Simulation summary

Cs2CuV3F12 (C2/m) by PBE+U -> unit-cell edge length a 12.90 angstrom, unit-cell parameter b 7.523 angstrom, unit-cell edge length c 7.717 angstrom, β (conventional cell) 125.0 degrees
Ta2WRu (No. 123), uniaxial strain ε = +1.5% along [110] by PET-OMat-S (machine-learned potential) -> atomic volume 16.6 Å^3/atom
Mg2CdZn3Se6 (No. 156), +1% (11-20) biaxial strain by WC -> effective mass of electrons 0.11 mₑ
Pt2PdRuSi4 (Pm) by PET-OMat-S (machine-learned potential) (remark: without LO-TO splitting) -> top zone-centre optical mode 415 cm^-1
GePb2O6 (No. 5) by GGA-PBE -> effective mass of electrons 0.20 mₑ
BaCaLuAsO6 (No. 131), -1% (001) biaxial strain by GGA-PBE -> (001) out-of-plane strain 0.600 %
TiSnO4 (No. 65) by GGA-PBE -> atomic volume 11.6 Å^3/atom
ordered YSc0.5In0.5N2 (No. 166), +3% (10-10) biaxial strain by GGA-PBE -> (10-10) out-of-plane strain -1.672 %
ordered Al0.5Ga0.5B2N3 (No. 6), -3% biaxial strain in (001), no Poisson relaxation by GGA-PBEsol -> E_strained − E_unstrained 31.80 meV atom⁻¹, mean in-plane normal stress in the tension-positive convention -23.78 GPa
PTaBr8 (No. 10) by PBE+D3(BJ) (remark: without LO-TO splitting) -> top zone-centre optical mode 257 cm^-1
Li2HfWO6 (R3), on the lattice of Li2TiWO6 by optB88-vdW (remark: doubtful) -> effective mass of electrons 1.56 mₑ
SiGe (P3m1) by LDA -> C33 185.6 GPa, C44 55.82 GPa, Hill-averaged Poisson ratio 0.209, theoretical Vickers hardness (Hv, empirical model) 9.332 GPa, polycrystalline longitudinal sound velocity 6.437 km/s, polycrystalline transverse sound velocity 3.903 km/s
In3GaN3As (No. 6), -3.6% [100] uniaxial strain, lateral dimensions fixed by GFN1-xTB (tight binding) -> E_strained − E_unstrained 10.33 meV atom⁻¹, uniaxial stress (tension positive) -5.323 GPa
LuTaO4 (lutetium orthotantalate) (No. 7) by GGA-PBEsol -> lowest zone-centre optic mode frequency (negative when imaginary) 94.44 cm^-1, average ε∞ 4.912, direction-averaged n(0) 2.216; vs lab value: LuTaO4 (M'-type fergusonite, P2/a, P2/c): electronic permittivity = 4.18 (ceramic, 300 K, infrared reflectivity fit)
CsRbPtI6 (No. 216) by CHGNet 0.3.0 (machine-learned potential) -> atomic volume 43.2 Å^3/atom
ordered Si0.5Ge0.5O2 (No. 115) by GGA-PBE -> calculated VBM–CBM gap 2.93 eV
ordered Mg0.5Zn0.5O (No. 187), -0.5% (10-10) biaxial strain by WC -> atomic volume 11.2 Å^3/atom
VPt3Se8 (No. 164), uniaxial strain ε = -1% along [1-100] by PBE+D3(BJ) -> atomic volume 19.9 Å^3/atom
Ba2BiNbO6 (No. 38) by MACE-MPA-0 (machine-learned potential) -> atomic volume 17.3 Å^3/atom
Mo3ReS8 (No. 187), +1.5% (0001) biaxial strain by PBE+D3(BJ) -> atomic volume 17.6 Å^3/atom
Ga5AlN6 (No. 146) by GFN1-xTB (tight binding) -> atomic volume 12.8 Å^3/atom
Pb3Zr2TiO9 (No. 38), -4.5% biaxial strain in (100), no Poisson relaxation by r²SCAN -> avg. NN distance rNN 2.040 angstrom, shortest Pb–X distance (X in the first shell) 2.392 angstrom, longest Pb–X distance (X = first-shell neighbor) 2.683 angstrom
wurtzite gallium mononitride (No. 186) by LDA -> Hill shear modulus 113.3 GPa, Hill Young's modulus EH 286.8 GPa, C11 367.2 GPa, C12 139.1 GPa, C13 101.5 GPa; vs lab value: shear modulus = 120 GPa (isotropic average), Young's modulus = 287 GPa (wurtzite), C11 = 390 GPa (single crystal, 300 K), C12 = 145 GPa (wurtzite), C13 = 106 GPa (wurtzite)
ZrTe5, sheet, +1.6% biaxial strain in its plane by TPSS -> electron work function 4.51 eV